trigonal GaIn$_3$Te$_2$Se$_2$ (P3m1), substitutional germanium impurity at the indium site (next to 1 In and 3 Se), sublattice concentration 1/12 / PBE+D3(BJ) (remark: doubtful: the moment doesn't fit the electron count, so bands are partly filled on this k-mesh) / net spin moment of the cell 0.555 μB / largest spin moment on one atom 0.057 μB
monoclinic NiPtCo (P2/m) / EAM (force field) / shear modulus (Hill average) 53.69 GPa / Young's modulus (Hill average) 147.8 GPa / Poisson's ratio (Hill average) 0.377 / longitudinal speed of sound in a polycrystal 4.345 km/s / transverse speed of sound in a polycrystal 1.932 km/s / elastic Debye temperature 283.2 K
ZrTi2N3 (I4/mmm), (110) surface, 4.4 Å film / DFT (PBEsol) / density of states within about 0.2 eV of the Fermi level 0.507 states/eV per atom
rock-salt PbSe (Fm-3m), (110) surface, 17.5 Å film / r2SCAN meta-GGA / electron affinity 3.85 eV; vs experiment: PbSe (Fm-3m): electron affinity = 4.2 eV
hexagonal GaTe, freestanding sheet, 4L / r²SCAN+D3(BJ) / ionization energy 4.81 eV; vs experiment: GaTe (C2/m): ionisation energy = 4.95 eV
orthorhombic SnGeO$_4$(0 1 0) (Cmmm), 6.6 Å thick film / rigid-ion Morse (force field) / surface energy 1.78 J/m²
TaC, thin (11-20)-oriented layer, approximately 8 Å thick, with Nb on the outermost Ta sites / DFT (PBEsol) (remark: doubtful) / density of states within about 0.2 eV of the Fermi level 0.399 states/eV per atom
cubic Ir$_3$Co (Pm-3m) / r2SCAN meta-GGA / bulk modulus 351 GPa
MoNbS$_4$, freestanding sheet, -1% in-plane biaxial strain / GFN1-xTB (tight binding) / density of states within about 0.4 eV of the Fermi level 0.592 states/eV per atom
rhombohedral GeBiTe$_2$(11-20) (R-3m), 6.2 Å thick film / BLYP (remark: doubtful: it includes the strain energy of another functional's geometry) / surface energy 0.08 J/m²
willemite-II Si$_3$N$_4$ / PET-OMat-S+D3(BJ) (machine-learned potential) / volume 9.6 Å³ per atom; vs experiment: Si3N4 (P63/m): volume = 10.40 Å³/atom (295 K, diffraction)
rhombohedral Ta$_3$HfC$_4$ (R-3m), neutral interstitial nitrogen atom, referenced to the elemental phases, 32 atoms per supercell, biaxial ε$_∥$ = +3% in (111) / DFT (PBE) (remark: doubtful) / formation energy 2.57 eV